First-principles data

We ran rev-vdW-DF2 on a nanosheet of SiH in P-3m1, no. 164 (4 monolayers) and found that its ionization potential (IP) is 5.3 eV.
We ran PW91 on Sc2CuAg in Fm-3m, no. 225 and found that its DOS within ~0.4 eV of E_F is 0.910 states/eV per atom.
We ran PBEsol+D3(BJ) on the antifluorite Be2B (1 1 1) surface (t_film = 10.6 Å) (remark: doubtful: it includes the strain energy of another functional's geometry) and found that its surface formation energy is 2.5 J m⁻².
We ran PBE on hexagonal GdCl3 and found that its cell volume per atom is 25 A^3/atom. Experimentally, it has a volume of 24.09 Å³/atom (diffraction).
When scheelite-type PbWO4 in I4_1/a, no. 88 is calculated with PBE, the cell volume per atom is 16 A^3/atom. In the lab, it shows a volume of 15.04 Å³/atom (290 K, diffraction).
We ran r2SCAN+D3(BJ)-ATM on Sc substituting for Ca in CaFCl in P63/mmc (1 in 8) and found that its ΔE_sub is 2.2 eV.
When a nanosheet of Bi6Se2STe6 is calculated with HSE06@PBE, the CBM depth below vacuum is 4.3 eV.
We ran r2SCAN on ordered TiSi0.5Ge0.5O4 in Immm, no. 71 and found that its computed largest E_g near the Fermi energy is 1.654 eV and its computed energy gap between occupied and unoccupied states is 1.654 eV.